Compound & Symmetry & System & Method & Remark & Result & experiment \\
\hline
KScTi$_{2}$O$_{6}$ & #15 & cadmium at the scandium position (Cd$_{\mathrm{Sc}}$), 1-in-4 replacement & HSE & - & computed maximum gap around the Fermi energy 4.274 eV; computed HOMO-LUMO energy gap ΔE$_{HL}$ 0.285 eV; net μ$_{spin}$ per cell 1 Bohr magnetons; largest local spin magnetic moment μ$_{spin}$ 0.277 Bohr magnetons & - \\
Na2AcYS4 & P2/m & neutral S vacancy (next to 1 Ac, 3 Na and 2 Y), 32-atom cell & r2SCAN50 & - & computed maximum gap around the Fermi energy 3.127 eV; computed HOMO-LUMO energy gap ΔE$_{HL}$ 2.594 eV & - \\
ordered Ga$_{0.25}$Al$_{0.75}$P & #25 & neutral aluminum on the gallium site (Al$_{\mathrm{Ga}}$), -0.75% biaxial strain in the (100) plane (cubic {110}), 32-atom supercell & HSE & - & computed maximum gap around the Fermi energy 2.191 eV; computed HOMO-LUMO energy gap ΔE$_{HL}$ 2.191 eV & - \\
ZnAl$_{2}$Se$_{3}$Te & #1 & copper at the zinc position (Cu$_{\mathrm{Zn}}$), 1-in-5 replacement & RS-DDH & - & computed maximum gap around the Fermi energy 1.957 eV; computed HOMO-LUMO energy gap ΔE$_{HL}$ 0.900 eV; net μ$_{spin}$ per cell 1 Bohr magnetons; largest local spin magnetic moment μ$_{spin}$ 0.272 Bohr magnetons & - \\
ZnInNO & #26 & tin at the indium position (Sn$_{\mathrm{In}}$), 1-in-8 replacement & HSE & - & computed maximum gap around the Fermi energy 0.819 eV; computed HOMO-LUMO energy gap ΔE$_{HL}$ 0.000 eV & - \\
Cd8S4SeTe3 & Pm & - & HSE & - & computed maximum gap around the Fermi energy 1.006 eV; computed HOMO-LUMO energy gap ΔE$_{HL}$ 1.006 eV & - \\
BiInTe$_{3}$ & #2 & neutral bismuth monovacancy (V$_{\mathrm{Bi}}$), 30-site supercell & LDA & - & computed maximum gap around the Fermi energy 0.411 eV; computed HOMO-LUMO energy gap ΔE$_{HL}$ 0.000 eV & - \\
Sc3InAl2N6 & Pm & Ti substituting for Sc (site 2 of 3), 1 in 6 & WC & - & computed maximum gap around the Fermi energy 0.758 eV; computed HOMO-LUMO energy gap ΔE$_{HL}$ 0.000 eV & - \\
In$_{7}$GaP$_{7}$Sb & #8 & neutral gallium on the indium site (Ga$_{\mathrm{In}}$) (site 4 of 7), 32-site supercell & HSE & - & computed maximum gap around the Fermi energy 0.711 eV; computed HOMO-LUMO energy gap ΔE$_{HL}$ 0.711 eV & - \\
Cd$_{3}$Hg$_{2}$ZnTe$_{6}$ & #1 & neutral fluorine in an interstitial position (F$_{\mathrm{i}}$), 36-site supercell & MS1 & - & computed maximum gap around the Fermi energy 0.447 eV; computed HOMO-LUMO energy gap ΔE$_{HL}$ 0.000 eV & - \\
LiF2H & P63/mmc & neutral H interstitial, 32-atom cell & mBEEF & - & computed maximum gap around the Fermi energy 4.293 eV; computed HOMO-LUMO energy gap ΔE$_{HL}$ 4.293 eV & - \\
Rb$_{6}$Zr$_{3}$S$_{2}$F$_{16}$ & #1 & short dopant–dopant distance & r2SCANh & - & computed maximum gap around the Fermi energy 3.769 eV; computed HOMO-LUMO energy gap ΔE$_{HL}$ 3.769 eV & - \\
MnHgC$_{4}$N$_{4}$S$_{4}$ & #82 & - & r2SCANh & - & computed maximum gap around the Fermi energy 3.150 eV; computed HOMO-LUMO energy gap ΔE$_{HL}$ 3.150 eV; largest local spin magnetic moment μ$_{spin}$ 4.443 Bohr magnetons & - \\
CuCNS & P63mc & Ca substituting for Cu, 1 in 8 & HSE & doubtful: the moment doesn't fit the electron count, so bands are partly filled on this k-mesh & computed maximum gap around the Fermi energy 3.007 eV; computed HOMO-LUMO energy gap ΔE$_{HL}$ 0.000 eV; net μ$_{spin}$ per cell 0.889 Bohr magnetons; largest local spin magnetic moment μ$_{spin}$ 0.027 Bohr magnetons & undoped CuCNS (P63mc): band gap = 3.6 eV \\
Mo$_{3}$Se$_{4}$ & #148 & tellurium at the selenium position (Te$_{\mathrm{Se}}$) (3-fold site), 12.5% Te-doped & HSE & - & computed maximum gap around the Fermi energy 1.332 eV; computed HOMO-LUMO energy gap ΔE$_{HL}$ 0.067 eV & undoped Mo3Se4 (Chevrel phase, R-3): band gap = 0 eV (a metal, no gap) \\
BaBi$_{2}$O$_{6}$ & #70 & molybdenum at the bismuth position (Mo$_{\mathrm{Bi}}$), 1-in-8 replacement & HSE & - & computed maximum gap around the Fermi energy 2.045 eV; computed HOMO-LUMO energy gap ΔE$_{HL}$ 0.000 eV & undoped BaBi2O6 (P-31m): optical gap = 1.93 eV (diffuse reflectance) \\